Within DFT-PBE, Cu₂MgSiO₄ (P-3m1) (P = 3 GPa) (remark: doubtful) is found to have a density of states within about 0.2 eV of the Fermi level of 0.323 states/eV per atom. Within DFT-PBE, Sr2HfZrO6 (P4/m) is found to have a volume of 14.1 Å³ per atom. MgZnSeTe (Pmm2) was studied in DFT-PBEsol, where its lowest optical phonon at the zone centre (negative if imaginary) equals 54.35 cm⁻¹. In2AsSb (P-4m2) was studied in DFT (r2SCAN), where its volume equals 31.8 Å³ per atom. W₁₂TaMo (P-1) was studied in DFT (r2SCAN), where its density of states within about 0.4 eV of the Fermi level equals 0.388 states/eV per atom. MgCd₂ZnO₄ (Pm) (under +1.8% shear between [100] and [010]) was studied in DFT (r2SCAN), where its energy relative to the unstrained cell equals 0.403 meV/atom and its shear stress equals 0.506 GPa. Ni₂SSe (P-6m2) (P = 4.5 GPa) was studied in PET-MAD-S 1.6 (machine-learned potential) (remark: without LO-TO splitting), where its highest zone-center phonon equals 262 cm⁻¹. Within PBE+D3(BJ), Hg₃S₂Se (C2) is found to have a hole mass (harmonic mean over directions) of 1.720 m_e. Within DFT (LDA), InB₅N₆ (P-6m2) (remark: doubtful) is found to have a density of states within about 0.4 eV of the Fermi level of 0.075 states/eV per atom. Within DFT (r2SCAN), indium bismuthide (R-3m) is found to have a density of states within about 0.2 eV of the Fermi level of 0.533 states/eV per atom. Within DFT (r2SCAN), matlockite-type BaFI (-2.25% [110] uniaxial strain) (remark: doubtful: it relaxed to a cell whose proportions differ from the given one's by over 8%) is found to have a static dielectric constant of 8.8. As measured, unstrained BaFI (P4/nmm) has a static permittivity of 8.8. R-Nb2O5 (C2/m) (+1% uniaxial strain along [100]) was studied in PET-OMat-S (machine-learned potential), where its volume equals 14.7 Å³ per atom. When unstrained Nb2O5 (C2/m) is measured, the volume is 14.64 Å³/atom (diffraction). Within PET-MAD-S 1.6 (machine-learned potential), In₂CTe (R3m) (+1.5% (0001) biaxial strain) is found to have an energy relative to the unstrained cell of 4.294 meV/atom and a mean in-plane stress, positive in tension of 1.822 GPa. Within DFT-PBE, Mg₂ZrSnO₆ (P4/mmm) is found to have a volume of 13.4 Å³ per atom. CaSnZnO₃ (P4mm) was studied in DFT (LDA), where its volume equals 14.8 Å³ per atom. WPtPd (Imm2) (-2.4% (001) biaxial strain) was studied in DFT-PBEsol, where its lattice constant a equals 2.690 Å, its lattice constant b equals 3.827 Å, its lattice constant c equals 8.360 Å, its density equals 18.73 g/cm³, its mean distance to the nearest neighbour equals 2.690 Å and its shortest distance from W to its first shell of neighbours equals 2.690 Å. Within PBE+D3(BJ), a sheet of In2SeS is found to have an electron effective mass of 0.21 electron masses. Within HSE06@PBE, SnSi6Ge7 (C2) is found to have a calculated smallest direct gap of 1.448 eV. Within DFT-PBEsol, MoPt₂Si₃ (Pmc2₁) (+2% (001) biaxial strain) is found to have a volume of 14.9 Å³ per atom. In experiments on unstrained MoPt2Si3 (Pmc21), the volume is 14.57 Å³/atom (293 K, diffraction). A sheet of YInTe₂Cl₂ was studied in RPBE, where its calculated band gap equals 1.95 eV. W3Re (P2/m) was studied in PET-MAD-S 1.6 (machine-learned potential), where its shear modulus (Hill average) equals 109.9 GPa, its Young's modulus (Hill average) equals 286.6 GPa, its Poisson's ratio (Hill average) equals 0.304, its longitudinal speed of sound in a polycrystal equals 4.458 km/s, its transverse speed of sound in a polycrystal equals 2.366 km/s and its elastic Debye temperature equals 315.1 K. When W0.75Re0.25 (alloy, A2 (bcc), Im-3m) is measured, the Debye temperature is 351 K (calorimetric, low-temperature limit). Within MACE-MPA-0 (machine-learned potential), Hf₂NbCN₂ (I4mm) is found to have a bulk modulus of 284 GPa. Within DFT (r2SCAN), Ni3As4O6F6 (I-43m) is found to have a magnetic moment of 0.10 μB per atom. VMn₂Al (P4₂/mmc) was studied in DFT-PBEsol (remark: doubtful: it includes the strain energy of another functional's geometry), where its energy relative to the Fm-3m order equals 33.76 meV/atom.